## LuVO3 (Pnma)
r2SCAN+DMFT at 600 K, paramagnetic results
largest unscreened (instantaneous) local moment along one axis within DMFT: 2.12 μB
largest long-lived local moment of the paramagnet along a single axis from dynamical mean-field theory: 1.92 μB
DMFT band gap in the paramagnetic phase: 1.3 eV

## Fe3Si2O8 (P21/c)
PBEsol+DMFT at 600 K, paramagnetic results
largest unscreened (instantaneous) local moment along one axis within DMFT: 4.79 μB
largest long-lived local moment of the paramagnet along a single axis from dynamical mean-field theory: 4.76 μB

## La4MgMo2O12 (P-1)
PBEsol+DMFT at 600 K, paramagnetic results
largest unscreened (instantaneous) local moment along one axis within DMFT: 1.64 μB
largest long-lived local moment of the paramagnet along a single axis from dynamical mean-field theory: 0.89 μB
DMFT band gap in the paramagnetic phase: 0.37 eV

## Ni2GeO4 (nickel germanate) (Fd-3m)
r2SCAN+DMFT at 600 K, paramagnetic results
largest unscreened (instantaneous) local moment along one axis within DMFT: 1.91 μB
largest long-lived local moment of the paramagnet along a single axis from dynamical mean-field theory: 1.88 μB
DMFT band gap in the paramagnetic phase: 4.4 eV

## Fe2SiO4 (iron orthosilicate) (Pnma)
PBEsol+DMFT at 600 K, paramagnetic results
largest unscreened (instantaneous) local moment along one axis within DMFT: 3.90 μB
largest long-lived local moment of the paramagnet along a single axis from dynamical mean-field theory: 3.88 μB
DMFT band gap in the paramagnetic phase: 3.38 eV

## ilmenite nickel titanate (R-3)
r2SCAN+DMFT at 600 K, paramagnetic results
largest unscreened (instantaneous) local moment along one axis within DMFT: 1.89 μB
largest long-lived local moment of the paramagnet along a single axis from dynamical mean-field theory: 1.85 μB
DMFT spectral gap in the paramagnetic state: 3.6 eV

## ZnMnTi2O6 (R3)
PBEsol+DMFT at 600 K, paramagnetic results
largest unscreened (instantaneous) local moment along one axis within DMFT: 4.81 μB
largest long-lived local moment of the paramagnet along a single axis from dynamical mean-field theory: 4.79 μB
DMFT band gap in the paramagnetic phase: 2.74 eV

## BaMgCrF7 (P2_1/c)
r2SCAN+DMFT at 600 K, paramagnetic results
largest unscreened (instantaneous) local moment along one axis within DMFT: 3.01 μB
largest long-lived local moment of the paramagnet along a single axis from dynamical mean-field theory: 2.93 μB
DMFT band gap in the paramagnetic phase: 4.94 eV

## Bi3MnO7 (Pm)
PBEsol+DMFT at 600 K, paramagnetic results
largest unscreened (instantaneous) local moment along one axis within DMFT: 3.18 μB
largest long-lived local moment of the paramagnet along a single axis from dynamical mean-field theory: 2.98 μB
DMFT band gap in the paramagnetic phase: 1.02 eV

## sarcopside-type nickel phosphate
r2SCAN+DMFT at 600 K, paramagnetic results
largest unscreened (instantaneous) local moment along one axis within DMFT: 1.92 μB
largest long-lived local moment of the paramagnet along a single axis from dynamical mean-field theory: 1.90 μB
DMFT band gap in the paramagnetic phase: 6.5 eV
experimental value: band gap = 4.74 eV (powder, diffuse reflectance)

## BaPbMnS4 (Fdd2)
PBEsol+DMFT at 600 K, paramagnetic results
largest unscreened (instantaneous) local moment along one axis within DMFT: 4.74 μB
largest long-lived local moment of the paramagnet along a single axis from dynamical mean-field theory: 4.71 μB
DMFT band gap in the paramagnetic phase: 1.33 eV

## Ba3Ru2O7 (I4/mmm)
r2SCAN+DMFT at 600 K, paramagnetic results
largest unscreened (instantaneous) local moment along one axis within DMFT: 1.81 μB
largest long-lived local moment of the paramagnet along a single axis from dynamical mean-field theory: 1.16 μB
DMFT band gap in the paramagnetic phase: 0.0 eV

## ZnRuO4 (P2/c)
r2SCAN+DMFT at 600 K, paramagnetic results
largest unscreened (instantaneous) local moment along one axis within DMFT: 1.80 μB
largest long-lived local moment of the paramagnet along a single axis from dynamical mean-field theory: 0.72 μB
DMFT spectral gap in the paramagnetic state: 0.0 eV

## AlTi2O5 (Cmc2_1)
PBEsol+DMFT at 600 K, paramagnetic results
largest unscreened (instantaneous) local moment along one axis within DMFT: 1.37 μB
largest long-lived local moment of the paramagnet along a single axis from dynamical mean-field theory: 0.94 μB
DMFT band gap in the paramagnetic phase: 0.85 eV

## K2MnS2 (Ibam)
r2SCAN+DMFT at 600 K, paramagnetic results
largest unscreened (instantaneous) local moment along one axis within DMFT: 4.73 μB
largest long-lived local moment of the paramagnet along a single axis from dynamical mean-field theory: 4.69 μB
DMFT band gap in the paramagnetic phase: 3.12 eV

## MgNi2O4 (I4_1/amd)
r2SCAN+DMFT at 600 K, paramagnetic results
largest unscreened (instantaneous) local moment along one axis within DMFT: 1.29 μB
largest long-lived local moment of the paramagnet along a single axis from dynamical mean-field theory: 0.96 μB

## crednerite CuMnO2
r2SCAN+DMFT at 600 K, paramagnetic results
largest unscreened (instantaneous) local moment along one axis within DMFT: 3.96 μB
largest long-lived local moment of the paramagnet along a single axis from dynamical mean-field theory: 3.90 μB
DMFT band gap in the paramagnetic phase: 1.6 eV

## manganese aluminate spinel (Fd-3m)
PBEsol+DMFT at 600 K, paramagnetic results
largest unscreened (instantaneous) local moment along one axis within DMFT: 4.85 μB
largest long-lived local moment of the paramagnet along a single axis from dynamical mean-field theory: 4.83 μB
DMFT band gap in the paramagnetic phase: 5.02 eV

## VSi2O6 (C2/c)
r2SCAN+DMFT at 600 K, paramagnetic results
largest unscreened (instantaneous) local moment along one axis within DMFT: 1.50 μB
largest long-lived local moment of the paramagnet along a single axis from dynamical mean-field theory: 0.98 μB

## orthorhombic chromium molybdate
r2SCAN+DMFT at 600 K, paramagnetic results
largest unscreened (instantaneous) local moment along one axis within DMFT: 3.00 μB
largest long-lived local moment of the paramagnet along a single axis from dynamical mean-field theory: 2.84 μB
DMFT band gap in the paramagnetic phase: 2.55 eV

## calcite-type VBO3 (R-3c)
PBEsol+DMFT at 600 K, paramagnetic results
largest unscreened (instantaneous) local moment along one axis within DMFT: 2.16 μB
largest long-lived local moment of the paramagnet along a single axis from dynamical mean-field theory: 1.98 μB
DMFT band gap in the paramagnetic phase: 1.46 eV

## Mg2Cr3TiS8 (R-3m)
r2SCAN+DMFT at 600 K, paramagnetic results
largest unscreened (instantaneous) local moment along one axis within DMFT: 3.27 μB
largest long-lived local moment of the paramagnet along a single axis from dynamical mean-field theory: 3.07 μB

## FeInF6 (R-3)
PBEsol+DMFT at 600 K, paramagnetic results
largest unscreened (instantaneous) local moment along one axis within DMFT: 4.83 μB
largest long-lived local moment of the paramagnet along a single axis from dynamical mean-field theory: 4.81 μB
DMFT band gap in the paramagnetic phase: 6.54 eV

## CsCrF4 (P-62m)
PBEsol+DMFT at 600 K, paramagnetic results
largest unscreened (instantaneous) local moment along one axis within DMFT: 3.01 μB
largest long-lived local moment of the paramagnet along a single axis from dynamical mean-field theory: 2.93 μB
DMFT band gap in the paramagnetic phase: 2.8 eV